First-principles data

- CO8Si2Sn [P-4m2]: HSE03 calculated E_gap 4.76 eV
- LaO3Y [P3m1]: AM05 calculated E_gap 4.01 eV
- wurtzite MgO [P63mc], +4.5% shear strain between [11-20] and [1-100]: mBJ calculated E_gap 5.70 eV [measured: unstrained MgO (Fm-3m): band gap 7.77 eV (reflectance)]
- Bi6Se5Te [P3m1], +2% biaxial strain in the (0001) plane: PBE+D3(BJ) calculated E_gap 0.00 eV
- BiInSe3, 2D sheet, +0.8% biaxial strain in its plane: HSE06@PBE calculated E_gap 1.61 eV
- Cl3Si [C2/m], +4.5% shear strain between [010] and [100]: HSE06@PBE calculated E_gap 6.10 eV
- ordered CaZr0.5Ti0.5O3 [P4mm]: GGA-PBE calculated E_gap 3.03 eV
- Ga4C [Pm-3m]: LDA calculated E_gap 0.00 eV
- M'-YTaO4 [P2/c], +2.4% biaxial strain in the (001) plane: GGA-PBE calculated E_gap 4.04 eV [measured: YTaO4 (P2/c): optical gap 5.1 eV (at an unstated temperature, from absorption and luminescence, on a powder)]
- β-Ge2Mo [I4/mmm], -0.5% biaxial strain in the (001) plane: GGA-PBEsol calculated E_gap 0.00 eV [measured: unstrained Ge2Mo (phase not stated): band gap 0 eV (metallic, no gap)]
- GeO4Sn2Zn [Cm], +2.4% biaxial strain in the (100) plane, other dimensions held: HSE06@PBE calculated E_gap 2.07 eV
- MgO3Zn2 [P3m1], +1.5% biaxial strain in the (0001) plane: GGA-PBE calculated E_gap 1.19 eV [measured: MgO3Zn2 (alloy, P63mc): band gap 3.99 eV (film, optical transmission)]
- ordered Hf0.5Ti0.5Se2 [P-3m1], +1% uniaxial strain along [11-20]: LDA calculated E_gap 0.00 eV
- Ir2NiSi6 [I4/mmm]: AM05 calculated E_gap 0.00 eV
- NV [I4/mmm]: HSEsol calculated E_gap 0.00 eV [measured: NV (NaCl type, Fm-3m): band gap 0 eV (a metal, no gap)]
- CsHf2P2 [I4/mmm]: GGA-PBE calculated E_gap 0.00 eV
- rutile O2Ti [P42/mnm]: MS2 calculated E_gap 2.21 eV [measured: band gap 3.05 eV (rutile, crystalline)]
- Al4As3Sb [Pmm2], -2.4% biaxial strain in the (100) plane: GGA-PBE calculated E_gap 0.87 eV
- rhombohedral BaO3Ti, +0.8% uniaxial strain along [0001]: r²SCANh calculated E_gap 3.57 eV [measured: BaO3Ti (P4mm): band gap 3.2 eV (undoped)]
- AsCdClSi [P3m1]: LDA calculated E_gap 0.00 eV
- ordered Rb0.5Li0.5BiO2 [C2]: GGA-PBE calculated E_gap 2.25 eV
- ordered W0.5Mo0.5Te2, 2D sheet: GGA-PBEsol calculated E_gap 1.07 eV
- Hf2N6Ti3V [Cm], +1.5% uniaxial strain along [001]: GGA-PBEsol calculated E_gap 0.00 eV
- 2H-Te2W, -0.75% uniaxial strain along [1-100]: GLLB-SC calculated E_gap 1.17 eV [measured: Te2W (1T'): band gap 0.06 eV (monolayer, film, epitaxial, approximate, spin-orbit gap, STS and ARPES)]